compound & symmetry & system & functional & remark & result & expt. \\
\hline
orthorhombic gadolinium orthoferrite & - & - & r2SCAN+D4 & without LO-TO splitting & top zone-centre optical mode 631 cm^-1 & highest zone-centre phonon = 640.5 cm⁻¹ (powder, 80 K, Raman) \\
Th$_3$N$_4$ (thorium(IV) nitride) & R$\bar{3}$m, no. 166 & - & r2SCANh & - & average volume per atom 17 Å3/atom & volume = 16.94 Å³/atom (diffraction) \\
Rb$_4$Ge(P$_2$S$_6$)$_2$ & C2/c, no. 15 & - & HSE06 & - & theoretical E$_g$ (direct) 3.41 eV & - \\
LaPO$_4$ (lanthanum phosphate) & P2$_1$/c, no. 14 & - & revPBE & - & high-frequency relative permittivity 3.50 & - \\
RbBO$_2$ (rubidium metaborate) & R$\bar{3}$c, no. 167 & - & PBEsol & - & heat of formation -2.3 eV/atom & formation enthalpy = -971 kJ/mol (298 K) \\
V$_2$CAs MAX phase & - & - & r2SCAN+D3 & - & unit cell dimension a 3.092 angstrom; c-axis lattice parameter 11.193 angstrom & a = 3.11, c = 11.3 Å (MAX phase) \\
AlB2-type scandium diboride & - & - & PBEsol & - & unit cell dimension a 3.125 angstrom; c-axis lattice parameter 3.486 angstrom & a = 3.146, c = 3.517 Å (AlB2 type) \\
Magnéli phase tetratitanium heptoxide & - & - & PBEsol & - & average volume per atom 10 Å3/atom & volume = 10.60 Å³/atom (diffraction) \\
full-Heusler Co$_2$VGa & - & - & B3LYP & - & spin magnetic moment of Co 1.38 Bohr magnetons; spin magnetic moment of V 0.44 Bohr magnetons & - \\
fluorite-type cobalt disilicide & - & - & r2SCAN & - & average volume per atom 13 Å3/atom & volume = 12.87 Å³/atom (diffraction) \\
vuorelainenite (MnV$_2$O$_4$) & - & - & r2SCAN0 & - & spin magnetic moment of Mn 4.08 Bohr magnetons; spin magnetic moment of V 1.58 Bohr magnetons & ordered moment = 4.2 μB (for Mn, roughly, at 5 K, by neutron diffraction, on a powder), ordered moment = 1.3 μB (for V, roughly, at 5 K, by neutron diffraction, on a powder) \\
ferroelectric lithium niobate & R3c, no. 161 & geometry optimized with r2SCAN & r2SCAN with independent particles and r2SCAN's gap, at 589 nm & - & refractive index (RI) 2.38; double refraction 0.126 & refractive index = 2.2 (average index), size of the birefringence = 0.086 (single crystal, at 633 nm) \\
chalcopyrite silver gallium sulfide & - & - & LDA & - & heat of formation -0.5 eV/atom & formation enthalpy = -302.8 kJ/mol (298 K, EMF) \\
olivine-type Mg$_2$GeSe$_4$ & - & - & LDA & - & average volume per atom 23 Å3/atom & - \\
MnP-type PtGe & Pnma & - & PBE0 & - & average volume per atom 16 Å3/atom & volume = 16.14 Å³/atom (diffraction) \\
Ni$_3$Si (trinickel silicide) & Pm$\bar{3}$m, no. 221 & - & B3LYP & - & heat of formation -0.3 eV/atom & formation enthalpy = -149.1 kJ/mol (298 K) \\
Tl$_2$Ba$_2$CaCu$_2$O$_8$ (Tl-2212) & I4/mmm, no. 139 & - & rVV10 & - & average volume per atom 15 Å3/atom & volume = 14.52 Å³/atom (diffraction) \\
triclinic thallium antimony sulfide & - & - & B3LYP & it relaxed far from the starting structure & theoretical E$_g$ (direct) 2.80 eV & smallest direct gap = 1.69 eV (300 K, reflectivity) \\
double perovskite cesium sodium bismuth chloride & - & - & vdW-DF2 & - & unit cell dimension a 11.052 angstrom & a = 10.839 Å (cubic double perovskite, single crystal, 300 K, X-ray diffraction) \\
BaEr$_2$CuO$_5$ (Er211) & Pnma, no. 62 & - & r2SCAN & - & unit cell dimension a 12.057 angstrom; b-axis length 5.615 angstrom; c-axis lattice parameter 7.076 angstrom & a = 12.12, b = 5.613, c = 7.093 Å (diffraction, on the paper's own axes) \\
CuBa$_{2}$TeO$_{6}$ & C2/m & - & vdW-DF2 & it relaxed far from the starting structure & average volume per atom 16 Å3/atom & CuBa2TeO6 (I4/m): volume = 13.50 Å³/atom (diffraction) \\
CeS (cerium monosulfide) & Fm$\bar{3}$m, no. 225 & - & r2SCAN+rVV10 & - & binding energy per atom relative to free atoms 6.06 eV/atom & cohesive energy = 288.83 kcal/mol \\
Lu$_2$O$_3$ (lutetium oxide) & Ia$\bar{3}$, no. 206 & - & PET-MAD, Reuss's bound at 300 K, on a structure that the potential relaxed and DFT didn't & - & bulk modulus B$_0$ 139 GPa & bulk modulus = 161 GPa (powder, sonic resonance) \\
rock-salt lead sulfide & - & - & rev-vdW-DF2 & without LO-TO splitting & top zone-centre optical mode 66 cm^-1 & highest zone-centre phonon = 65 cm⁻¹ (at 300 K) \\